DFT results

crystal & space group & system & theory & remark & result & experiment \\
\hline
hexagonal Ta7Fe3B8 & P6/mmm & - & DFT (PBE) & - & formation energy -0.71 eV per atom & - \\
cubic Pb2NbZrO6 & Fm-3m & - & DFT (PBE) & without LO-TO splitting & highest zone-center phonon 751 cm⁻¹ & - \\
monoclinic TiSnS4 & Pc & +2.4% biaxial strain parallel to (001), zero out-of-plane strain & HSE06 hybrid DFT & doubtful: the k-points may have missed a band edge, or a crossing of bands & computed band gap 0.64 eV & - \\
orthorhombic BaTeF6 & Fdd2 & uniaxial strain ε = -1% along [010] & r2SCAN meta-GGA & - & lattice constant a 15.09 Å; lattice constant b 15.05 Å; lattice constant c 8.944 Å; density 4.957 g/cm³; mean distance to the nearest neighbour 2.114 Å; shortest distance from Ba to its first shell of neighbours 2.570 Å & BaTeF6 (Fdd2): a = 15.059, b = 15.206, c = 9.005 Å (diffraction, on the paper's own axes) \\
orthorhombic InGa2N3 & Cmc2_1 & uniaxial strain ε = -1% along [100] & DFT (PBEsol) & - & longest distance from Ga to its first shell of neighbours 1.974 Å & - \\
rhombohedral YV3O6 & R3 & - & PET-OMat-S (machine-learned potential) & - & lowest optical phonon at the zone centre (negative if imaginary) 159.5 cm⁻¹ & - \\
orthorhombic SiSn & Imm2 & - & SevenNet-0 (machine-learned potential) & - & volume 27.3 Å³ per atom & - \\
tetragonal SrMgF4 & P4/nmm & - & DFT (PBEsol) & - & electron effective mass 0.52 electron masses & - \\